Calculated properties

Calculations on FeIr2Ni (P4/mmm) with DFT (PBE) (remark: not the ground state; doubtful) yield a magnetization M of 0.8 Bohr magnetons per atom.

With r2SCAN meta-GGA, we obtain for GaLu2P3 (P-6m2) a calculated band gap of 0.0 eV.

Calculations on Ga3AlO6 (Cm) with PBE+D3 yield an average electron effective mass of 0.26 m0.

With DFT (PBEsol), we obtain for cubic ScB12 a calculated band gap of 0.0 eV. Experimentally, ScB12 (phase not stated) has a band gap of 0 eV (a metal, no gap).

Calculations on CoPtNi (Imm2) (+1.5% uniaxial strain along [100], other dimensions held) with DFT-LDA yield a mean density of states in a window of roughly ±0.2 eV centred on EF of 1.025 states/eV per atom, an average Fermi velocity of 3.042 10⁵ m/s, a spin polarisation near the Fermi level of -57.14 % and a largest atomic spin magnetic moment of 1.790 μ_B.

With r2SCAN meta-GGA, we obtain for Fe3GaC (Pm-3m) (remark: doubtful) a longitudinal sound speed in the polycrystalline material of 6.149 km/s, a speed of sound (shear waves, polycrystal) of 3.264 km/s and a ΘD (elastic) of 488.2 K.

With DFT (PBE), we obtain for Zn3HgSeSTe2 (Cm) an average electron effective mass of 0.05 m0.

With DFT (PBEsol), we obtain for ordered Hf0.25Zr0.75O2 (I-42m) (+2% [110] uniaxial strain) a V/N of 11 Å³/atom.

Calculations on Ti3Si5C8 (P-4) (constrained to the Zr3Si5C8 lattice) with r2SCAN meta-GGA yield an average electron effective mass of 0.74 m0.

Calculations on Ge3Si3N8 (P-6) (+2% uniaxial strain along [0001]) with DFT (PBE) yield a length of lattice vector a of 7.884 Å, a c lattice constant of 3.087 Å, a ρ of 4.139 g/cm^3, a mean nearest-neighbour distance of 1.787 Å, a d_min(Ge–first shell) of 1.853 Å and a maximum first-shell bond length around germanium of 1.878 Å.

Calculations on InNO3 (R3m) with DFT (PBEsol) yield a Voigt–Reuss–Hill shear modulus of 4.73 GPa, a VRH Young's modulus of 12.96 GPa, a highest Gamma-point phonon wavenumber of the calculated cell of 1348 cm⁻¹, a Poisson's ratio (Voigt–Reuss–Hill average) of 0.369, a longitudinal sound speed in the polycrystalline material of 2.508 km/s and a speed of sound (shear waves, polycrystal) of 1.141 km/s.

Calculations on Au6AgRbS4 (Cm) (+2% [010] uniaxial strain) with DFT (PBE) yield a length of lattice vector a of 17.13 Å, a b lattice parameter of 4.583 Å, a c lattice constant of 8.624 Å, a ρ of 7.376 g/cm^3, a mean nearest-neighbour distance of 2.462 Å and a d_min(Ag–first shell) of 2.478 Å.

Calculations on cubic SrHfO3 (Pm-3m) with PET-MAD-S 1.6 (machine-learned potential) (remark: without LO-TO splitting) yield a top zone-centre optical mode of 588 cm⁻¹.

Calculations on ordered InSe0.5S0.5 (R3m) with PBE+D3 yield a lowest optical-branch frequency at the BZ center (negative for an imaginary mode) of 42.50 cm⁻¹.

Calculations on HfTiZr2O8 (I-42m) (+0.75% biaxial strain in the (001) plane) with r2SCAN meta-GGA yield a strain energy Es of 2.002 meV/atom and an avg. in-plane stress (+ = tension) of 3.851 GPa.

Calculations on Li2LaSn (Fm-3m) with DFT (PBE) yield a ρ of 5.191 g/cm^3, a mean nearest-neighbour distance of 3.044 Å, a length of lattice vector a of 7.030 Å and an average Sn-site bond length (8 nearest neighbors) of 3.044 Å.

Calculations on D022 NbAl3 (I4/mmm) with r2SCAN+rVV10 yield a mean density of states in a window of roughly ±0.2 eV centred on EF of 0.114 states/eV per atom.

Calculations on CoTi2Si (F-43m) ((001)-plane biaxial strain: -1%) with DFT (PBE) yield a largest atomic spin magnetic moment of 1.161 μ_B, a strain energy Es of 2.489 meV/atom and an avg. in-plane stress (+ = tension) of -2.330 GPa.

Calculations on ordered Cs0.5K1.5Se3 (Cm) with HSE06@PBE yield a calculated smallest direct gap of 1.560 eV.

Calculations on 1T-SnSe2 (P-3m1) (+1% biaxial strain in the (0001) plane) with PET-OMat-S+D3(BJ) (machine-learned potential) yield a lowest optical-branch frequency at the BZ center (negative for an imaginary mode) of 125.6 cm⁻¹.

With r2SCAN meta-GGA, we obtain for HfZrTiN3 (Imm2) a maximum first-shell bond length around zirconium of 2.299 Å.

Calculations on Y2O3 (R-3c) with DFT (PBEsol) yield a ΔHf of -3.6 eV per atom. Measurements on Y2O3 (C) find a formation enthalpy of -1905.3 kJ/mol (298 K).

Calculations on post-perovskite RuCaO3 with DFT (PBEsol) yield a V/N of 11 Å³/atom. Measurements on RuCaO3 (Pnma) find a volume of 11.29 Å³/atom (diffraction).

Calculations on a sheet of SnS with SCAN yield an IP of 4.6 eV.